DFT results

optB86b-vdW run on half-Heusler ZrCoSb in F-43m finished: bulk modulus = 143 GPa [measured: bulk modulus 135 GPa]